Formula; Symmetry; Case; Method; Remark; Result; experimental value
CuBaAs; P-6m2, no. 187; -; DFT-r2SCAN; -; "elastic modulus C33 104.1 GPa; elastic modulus C44 30.52 GPa; Hill-averaged Poisson ratio 0.232; aggregate compressional wave velocity VP 4.179 km s⁻¹; transverse elastic wave velocity in the polycrystal 2.468 km s⁻¹; Debye temperature ΘD from the average sound velocity 278.4 K"; -
Cu3ZnLa2; Pmm2, no. 25; -; PET-OMat-S (machine-learned potential); -; formation enthalpy -0.3 eV atom⁻¹; -
osmium tetroxide (OsO4); I-42m, no. 121; P = 8 GPa; HSE06+D3; -; calculated band-gap energy 4.1 eV; -
RuLa2NaO6; C2/m, no. 12; -; DFT-HSE06; not the ground state; lowest zone-center optical phonon frequency (negative if imaginary) 81.67 cm-1; -
In2Cu3Ni; P-3m1, no. 164; (10-10)-plane biaxial strain: -1.2%; DFT-PBEsol; without LO-TO splitting; maximum zone-center phonon frequency (no LO-TO splitting) 205 cm-1; -
LaY; P-3m1, no. 164; -; DFT-PBEsol; -; "elastic modulus C44 13.12 GPa; unscreened plasma energy averaged over polarisation directions 3.795 eV; ωp (basal plane) 3.708 eV; free-carrier plasma energy in the c direction 3.965 eV; directionally averaged resistivity–mean free path product 11.15 10⁻¹⁶ Ω m²; ρλ figure of merit for basal-plane transport 12.08 10⁻¹⁶ Ω m²"; -
Ru2CaSiP; I4mm, no. 107; -; DFT-r2SCAN; -; bulk resistivity at room temperature 27 micro-ohm cm; -
AuZn2Y2Ca; I4mm, no. 107; -; DFT-PBEsol; -; compression modulus 61 GPa; -
pyrochlore scandium disilicate; Fd-3m, no. 227; (111)-plane biaxial strain: -3%; DFT-PBEsol; doubtful: two programs disagree under PBEsol; strain energy Es 26.83 meV per atom; -
15R-SiC; R3m; at 5 GPa; r2SCAN+D3(BJ)-ATM; -; calculated direct gap Eg,dir 3.691 eV; SiC (cubic, F-43m) at ambient pressure: smallest direct gap = 6.0 eV (300 K)
Sn3Se4Te2; P3m1; at 1 GPa; rVV10; "doubtful: it relaxed to a cell whose proportions differ from the given one's by over 8%; without LO-TO splitting"; maximum zone-center phonon frequency (no LO-TO splitting) 182 cm-1; -
strontium disilicide (SrSi2); P-3m1, no. 164; -; DFT-PBEsol; -; "aggregate compressional wave velocity VP 5.507 km s⁻¹; transverse elastic wave velocity in the polycrystal 3.179 km s⁻¹; Debye temperature ΘD from the average sound velocity 371.0 K"; SrSi2 (P4332): Debye temperature = 380 K (polycrystal, from elastic constants, quoted from Hashimoto et al.)
Ag2Cs2Si3C; Pmm2, no. 25; -; r2SCAN+D3(BJ); -; frequency of the highest optical mode at Γ in the computed cell 1209 cm-1; -
InCu; Pmma; -; DFT-r2SCAN; -; formation enthalpy 0.1 eV atom⁻¹; -
Pd5Ca; P6/mmm, no. 191; -; WC+SOC; -; DOS within ~0.2 eV of EF 0.868 states/eV per atom; -
Sr2SiF8; C2/m, no. 12; +3% [001] uniaxial strain, lateral dimensions fixed; DFT-r2SCAN; -; "strain energy Es 5.266 meV per atom; uniaxial stress (+ tensile, − compressive) 3.799 GPa"; -
BaZrSe3; Cmmm; on the lattice of BaZrS3; DFT-r2SCAN; -; "mean NN distance 2.713 Å; average distance from the Se site to its 2 nearest neighbors 2.574 Å"; -
Au2BaAs2; P21/m, no. 11; -; DFT-PBEsol; -; "DOS within ~0.2 eV of EF 0.380 states/eV per atom; VRH shear modulus G 29.66 GPa; aggregate Young's modulus Y (VRH) 79.41 GPa; Hill-averaged Poisson ratio 0.339; aggregate compressional wave velocity VP 3.471 km s⁻¹; transverse elastic wave velocity in the polycrystal 1.714 km s⁻¹"; -
HfSiC2; R3m, no. 160; -; DFT-r2SCAN; -; "a 3.299 Å; lattice parameter c 16.68 Å; mass per unit volume 7.308 g/cm^3; mean NN distance 1.965 Å"; -
CuPt-ordered Ga2PAs; -; -; DFT-PBEsol; -; volume 21 Å³/atom; -
InMgBr2Cl; P4/mmm, no. 123; -; DFT (LDA); without LO-TO splitting; maximum zone-center phonon frequency (no LO-TO splitting) 366 cm-1; -
PdIr3Y4; P4/mmm, no. 123; -; DFT-r2SCAN; -; bulk resistivity at room temperature 10 micro-ohm cm; -
OsFrF6; R-3m, no. 166; -; DFT (LDA); -; magnetic moment 0.4 μ_B/atom; -
Pt2Ir2Ca4C3N; Fmmm, no. 69; -; DFT-r2SCAN; -; DOS within ~0.4 eV of EF 0.362 states/eV per atom; -
AlGa3Ca2; Cm, no. 8; -; DFT-r2SCAN; -; "a 10.56 Å; b-axis length 4.522 Å; lattice parameter c 7.383 Å; mass per unit volume 4.114 g/cm^3; mean NN distance 2.778 Å; lattice angle β of the conventional cell 133.6 degrees"; -
BaYCuS3; Cmcm; -; HISS; -; volume 23 Å³/atom; -
zinc aluminum selenide (ZnAl2Se4); I-42m, no. 121; -; evGW0@PBEsol; -; calculated band-gap energy 3.5 eV; ZnAl2Se4 (I-4): band gap = 3.52 eV (13 K, optical energy gap)
Ag2Sr2PAs; P-6m2, no. 187; P = 4 GPa; DFT-PBEsol; -; lowest zone-center optical phonon frequency (negative if imaginary) 50.10 cm-1; -
silver nitrate (AgNO3); P21212, no. 18; -; DFT-HSE06; -; calculated direct gap Eg,dir 3.548 eV; -
CuAlCo; I4mm, no. 107; -; DFT-PBEsol; -; "transverse elastic wave velocity in the polycrystal 3.358 km s⁻¹; Debye temperature ΘD from the average sound velocity 494.5 K"; -
Zn2SSe; P-4m2, no. 115; (001)-plane biaxial strain: +0.8%; DD-RSH-CAM; -; calculated direct gap Eg,dir 3.413 eV; -
Zr2CrFe3; R-3m; -; DFT-PBEsol; not the ground state; compression modulus 193 GPa; -